{"compound": "MgCu4Sn", "space_group": "F-43m, no. 216", "system": "+0.75% uniaxial strain parallel to [110]", "method": "DFT (PBE)", "V/N [Å³/atom]": 14.9}
{"compound": "NiSi2", "space_group": "Fm-3m", "system": "-3% uniaxial strain along [001]", "lab value": "unstrained NiSi2 (Fm-3m): volume = 13.17 Å³/atom (diffraction)", "method": "DFT (PBEsol)", "V/N [Å³/atom]": 13.0}
{"compound": "rutile SnO2", "system": "-3% uniaxial strain parallel to [001]", "lab value": "unstrained SnO2 (P42/mnm): volume = 11.91 Å³/atom (diffraction)", "method": "DFT (PBE)", "V/N [Å³/atom]": 12.4}
{"compound": "Ga2Al2PSb3", "space_group": "R3m, no. 160", "method": "DFT (PBEsol)", "V/N [Å³/atom]": 26.8}